First-principles data

NiAs-type PtSb (space group P63/mmc) by LDA => average volume per atom 20.5 Å3/atom; vs lab value: volume = 20.10 Å³/atom (diffraction)